At the PET-OMat-S (machine-learned potential) level, SrAlSiH [P3m1] (-0.75% biaxial strain in the (0001) plane) shows an energy relative to the unstrained cell of 1.035 meV/atom and a mean in-plane stress, positive in tension of -1.185 GPa.

At the PBEsol level, Ca3Sb2 [P-3m1, no. 164] shows an elastic Debye temperature of 219.6 K.

According to PBEsol, VNb2C [P63/mmc] (remark: not the ground state) has a density of 7.427 g/cm³, a mean distance to the nearest neighbour of 2.331 Å, a lattice constant a of 3.065 Å, a lattice constant c of 13.68 Å and a mean distance from the V site to its 12 nearest neighbours of 2.922 Å.

According to r2SCAN, Zr2Ag [I4/mmm, no. 139] has a volume of 21.3 Å³ per atom. Experimentally, Zr2Ag (I4/mmm) has a volume of 21.08 Å³/atom (diffraction).

According to LDA, Ti [Fm-3m, no. 225] has a density of states within about 0.2 eV of the Fermi level of 1.667 states/eV per atom, a mean Fermi velocity of 3.587 10⁵ m/s, a Drude plasma energy (mean over directions) of 6.115 eV and a resistivity times mean free path, ρλ (mean over directions) of 5.138 10⁻¹⁶ Ω m². Experimentally, Ti (P63/mmc) has a plasma energy of 2.52 eV (Drude fit by eye to infrared optical constants).

At the r2SCAN level, IrCu [P-6m2, no. 187] shows a bulk modulus of 258 GPa.

According to HSE06, ScAuO2 [P6_3/mmc, no. 194] has a theoretical band gap of 3.01 eV.

According to PBE, rock-salt CdO (under biaxial strain of -0.75% in the (111) plane) (remark: doubtful) has a density of states within about 0.2 eV of the Fermi level of 0.038 states/eV per atom.

At the PBEsol level, 3C-SiC [F-43m, no. 216] (+4.5% equibiaxial strain in (110), other strain components zero) shows a theoretical smallest direct gap of 3.893 eV. In experiments on unstrained SiC (cubic, F-43m), the smallest direct gap is 6.0 eV (300 K).

At the optB88-vdW level, AlSb [F-43m] (+0.75% uniaxial strain along [111]) (remark: doubtful) shows a mean electron effective mass of 0.17 electron masses. As measured, unstrained AlSb (F-43m) has an electron mass of 0.39 m_e (300 K).

At the PBEsol level, rock-salt NbC shows an elastic Debye temperature of 768.9 K. In experiments on it, the Debye temperature is 761 K (calorimetric, per gram-atom of alloy, low-temperature heat capacity).

At the LDA level, löllingite (FeAs2) (remark: doubtful: the gap is so narrow that the bands may be inverted) shows a mean electron effective mass of 1.46 electron masses.